Computed values

A (101) slab of La2Te4O11 (C2/c) (terminated by Te over O, from the bulk band edges) was studied in HSE06 hybrid DFT, where its valence band maximum below the vacuum level equals 6.32 eV.

A (111) slab of C24H32CuN4O6 (P-1) (terminated by H over half a plane of H, C (out of CH), C (out of CH), H, half a plane of C, C, H, H (out of CH), H (out of CH), C, CO, half a plane of H and C2H3ON, from the bulk band edges) was studied in HSE06 hybrid DFT, where its valence band maximum below the vacuum level equals 6.35 eV.

In experiments on Ge (Fd-3m), the ionisation energy is 4.9 eV (sum of gap and electron affinity). A (0001) slab of 4H-Ge (terminated by Ge over Ge, pattern: 2 of 2 that end so, from the bulk band edges) was studied in HSE06 hybrid DFT, where its valence band maximum below the vacuum level equals 4.83 eV.

Within r2SCAN+rVV10, a (001) slab of IOF3 (P2_12_12_1) (terminated by F over F and I, from the bulk band edges) is found to have a valence band maximum below the vacuum level of 8.98 eV.

A (100) slab of Ba8HfTi7O24 (I4mm) (terminated by HfTi7O16 over Ba8O8, from the bulk band edges) was studied in HSE06 hybrid DFT, where its valence band maximum below the vacuum level equals 7.29 eV.

A (001) slab of Ca2NiRuO6 (C2/m) (terminated by O over Ca, from the bulk band edges) was studied in HSE06 hybrid DFT, where its valence band maximum below the vacuum level equals 5.49 eV.

In the lab, Ge2SeS (alloy, Pnma) shows an ionisation energy of 5.6 eV (XPS). A (012) slab of Ge2SeS (Pmc2_1) (terminated by Se over S and Ge, from the bulk band edges) was studied in r2SCAN+rVV10, where its valence band maximum below the vacuum level equals 5.29 eV.

Within HSE06 hybrid DFT, a (10-11) slab of Rb4CdBr6 (R-3c) (terminated by half a plane of Cd over Br, from the bulk band edges) is found to have a valence band maximum below the vacuum level of 7.55 eV.

A (110) slab of cubic Dy2O3 (terminated by DyO2 over O, from the bulk band edges) was studied in HSE06 hybrid DFT (remark: 4f levels left out), where its valence band maximum below the vacuum level equals 5.99 eV.

A (010) slab of CuHgSCl (Pmma) (terminated by CuCl over HgS, from the bulk band edges) was studied in r2SCAN+rVV10, where its valence band maximum below the vacuum level equals 5.74 eV.

The (11-1) surface of SrSiS3 (C2/m) (ending in S over S and SiS, from the bulk band edges) was studied in r2SCAN meta-GGA, where its valence band maximum below the vacuum level equals 6.27 eV.

Within r2SCAN+rVV10, a (110) slab of Ba3Se4I2 (C2/c) (terminated by I over Se, from the bulk band edges) is found to have a valence band maximum below the vacuum level of 5.51 eV.

A (001) slab of Nd2Mn3Sb4S12 (P-1) (terminated by Sb over S, from the bulk band edges) was studied in r2SCAN meta-GGA (remark: 4f levels left out), where its valence band maximum below the vacuum level equals 4.24 eV.

The (010) surface of SrTa2O6 (Pnma) (ending in half a plane of SrO2 over O, from the bulk band edges) was studied in r2SCAN meta-GGA, where its valence band maximum below the vacuum level equals 6.54 eV.

Within HSE06 hybrid DFT, a (100) slab of TiSi2O6 (C2/c) (terminated by 2 O over Si, from the bulk band edges) is found to have a valence band maximum below the vacuum level of 9.28 eV.

A (100) slab of Sr2LaCu2GaO7 (Ima2) (terminated by half a plane of La over 2 O, from the bulk band edges) was studied in r2SCAN meta-GGA (remark: The ionisation energy lies outside the usual range, so it may be wrong), where its valence band maximum below the vacuum level equals 1.32 eV.